First-principles data

MACE-MPA-0 (machine-learned potential) predicts that a neutral Sb vacancy defect (site 1 of 2) in monoclinic In5As2Sb3 (C2/m, monoclinic) (30-atom cell, from the pure elements) has an energy of formation of -0.04 eV.

LDA predicts that Zr at the Fe position in cubic Fe3Ge (Pm-3m, cubic) (16.7% Zr) has an average DOS within approximately ±0.4 eV of the Fermi level of 0.864 states/eV per atom, a spin polarization ratio near the Fermi energy of 3.07 %, a total magnetic moment per cell of 3.905 Bohr magnetons and a largest local magnetic moment (spin contribution) of 2.422 Bohr magnetons.

GGA-PBEsol predicts that Ge at the Si position in orthorhombic HfPtSi (Pnma, orthorhombic) (1 in 8) has a ΔE_sub of 0.59 eV.

r²SCAN gives rhombohedral MgLa2FeS6 (R-3, rhombohedral) an average DOS within approximately ±0.4 eV of the Fermi level of 0.437 states/eV per atom, a spin polarization ratio near the Fermi energy of -76.15 % and a largest local magnetic moment (spin contribution) of 1.828 Bohr magnetons.

When HMgOF (Pnma) is measured, the volume is 9.10 Å³/atom (diffraction). r²SCAN predicts that orthorhombic HMgOF (Pmn2_1, orthorhombic) has a cell volume per atom of 8.6 Å³/atom.

LDA gives Au at the Mn position in tetragonal MnFe3Se4 (P-42m, tetragonal) (1 in 4) an average DOS within approximately ±0.4 eV of the Fermi level of 0.957 states/eV per atom, a spin polarization ratio near the Fermi energy of -28.24 %, a total magnetic moment per cell of 4.482 Bohr magnetons and a largest local magnetic moment (spin contribution) of 2.513 Bohr magnetons.

HSE06 gives the trigonal Ta2WMoC4 (11-20) surface (P3m1, trigonal) (7.4 Å film) a vacuum work function of 4.24 eV.

LDA predicts that KYTe4 (P4/nbm) has an enthalpy of formation of -0.98 eV atom⁻¹.

HSE06+D3(BJ) gives trigonal Hf5Se7Te3 (P3m1, trigonal) an average DOS within approximately ±0.4 eV of the Fermi level of 0.154 states/eV per atom.

HSE06 predicts that a (0001) film of TaRh3 (about 11 Å thick) has an average DOS within approximately ±0.2 eV of the Fermi level of 0.696 states/eV per atom.

r²SCAN+SOC predicts that a neutral Hf vacancy defect (next to 3 C and 3 N) in trigonal Hf2Nb4CN5 (P3m1, trigonal) (48-atom cell, from the pure elements) has an energy of formation of 4.12 eV.

PET-MAD-S 1.6+D3(BJ) (machine-learned potential) gives orthorhombic ZnHg2SSe2 (Cmc2_1, orthorhombic) an enthalpy of formation of -0.48 eV atom⁻¹.